formula & symmetry & system & functional & remark & result & measured \\
\hline
B8OsRh3 & Amm2, #38 & - & PBE & - & density of states within about 0.4 eV of the Fermi energy 0.410 states/eV per atom & - \\
MoS4W & - & ultrathin sheet & HSE06@PBE & - & calculated band-gap energy 2.4 eV & - \\
Ag4Sb2Sr & R-3m, #166 & - & revPBE & - & formation energy from the elements -0.3 eV per atom & - \\
ZrGa2-type Al2Ti & - & - & PET-OMAD-S (machine-learned potential) & - & average volume per atom 16 Å^3/atom & volume = 16.09 Å³/atom (diffraction) \\
GaN2Sc & P3m1, #156 & - & LDA & - & formation energy from the elements -1.3 eV per atom & - \\
Al4Cu15 & P4/mmm, #123 & - & r2SCAN & - & average volume per atom 12 Å^3/atom & - \\
La2LuO6Y & P3m1, #156 & -3% equibiaxial strain in (0001) & SevenNet-l3i5 (machine-learned potential) & - & average volume per atom 15 Å^3/atom & - \\
O2SeSrZr & P4/mmm, #123 & - & HSE06 & - & calculated minimum direct band gap 3.390 eV & - \\
LiNb2O6Sc & P4/mmm, #123 & - & PBE & - & density of states within about 0.2 eV of the Fermi energy 0.564 states/eV per atom & - \\
Ta5Nb2Ru7 & P4/mmm & +3% biaxial strain in the (001) plane & PBEsol & - & density of states within about 0.4 eV of the Fermi energy 1.018 states/eV per atom; ⟨σ_∥⟩ (tension positive) 7.360 GPa & - \\
GeS2Se2Si & P1, #1 & P1 chemical order, 58% hetero-pairs & HSE06+D3(BJ) & doubtful: it includes the strain energy of another functional's geometry & total energy with respect to the C2 configuration with 67% unlike-atom pairs 1.598 meV/atom & - \\
cadmium(II) oxide & F-43m, #216 & -0.75% equibiaxial strain in (001) & PBEsol & - & lowest optical phonon frequency at Γ (imaginary shown as negative) 334.1 1/cm & - \\